Simulation summary

monoclinic Al4CoCu4Ni (space group Cm) (at 1.5 gigapascals) was studied in r²SCAN, where its density of states within about 0.2 eV of the Fermi level equals 0.507 states/eV per atom.
monoclinic AsCuLaPSn (space group Cm) was studied in rev-vdW-DF2 (remark: doubtful: it includes the strain energy of another functional's geometry), where its energy of formation equals -0.48 eV/atom.
Within HSE, tetragonal BaBiCa (space group P4/nmm) is found to have a bulk modulus of 22 GPa.
Within SCAN, monoclinic Ag2BaPbSSe3 (space group Cm) is found to have a density of states within about 0.2 eV of the Fermi level of 0.544 states/eV per atom.
Within MACE-MPA-0 (machine-learned potential), rhombohedral O12Sc6W (space group R-3) (under uniaxial strain of -1% in the [1-100] direction) is found to have a volume of 11.7 Å³/atom. Experiment gives unstrained O12Sc6W (R-3) a volume of 11.64 Å³/atom (diffraction).
Within HSE, cubic F3GaV (space group Pm-3m) is found to have a largest spin moment on one atom of 2.422 μB.
CrB (space group Cmcm) (+4.5% shear strain between [001] and [100]) was studied in r2SCAN+rVV10, where its density of states within about 0.2 eV of the Fermi level equals 0.600 states/eV per atom, its mean Fermi velocity equals 3.639 10⁵ m/s, its energy relative to the unstrained cell equals 15.74 meV/atom and its shear stress equals 13.70 GPa.
C8H20Cu2I2N4S4 (space group P-1) (at 0.5 GPa) was studied in LDA, where its mean electron mass equals 8.65 m_e.
Within r²SCAN, V5CuFe4 (space group P4/mmm) (remark: doubtful: it relaxed to a cell whose proportions differ from the given one's by over 8%; without LO-TO splitting) is found to have a top optical phonon of 292 cm-1.
RbCuC2 (space group P42/mmc) was studied in rSCAN, where its calculated smallest direct gap equals 2.052 eV.
Within GGA-PBEsol, tetragonal CCo2MgRu (space group P4/mmm) (biaxially strained by -1.5% in the (001) plane) is found to have a strain normal to the (001) plane of 0.595 %.
Within LDA, cubic Kr (space group Fm-3m) is found to have a volume of 37.8 Å³/atom.
triclinic C12H4F4Cl2O2 (space group P-1) (at 3 gigapascals) was studied in r2SCAN+D3(BJ), where its calculated band gap equals 1.00 eV.
tetragonal AgCu2F8Sc (space group I-4) (biaxially strained by +1.2% in the (001) plane) was studied in r²SCAN, where its volume equals 12.3 Å³/atom.
Within rVV10, triclinic C8H9NSe (space group P-1) (biaxially strained by -0.75% in the (001) plane) is found to have a mean electron mass of 1.62 m_e.
Within PET-OMAD-S (machine-learned potential), rhombohedral ordered Hg0.5Cd0.5S (space group R3m) (at the lattice parameters of HgZnS2) (remark: without LO-TO splitting) is found to have a top optical phonon of 355 cm-1.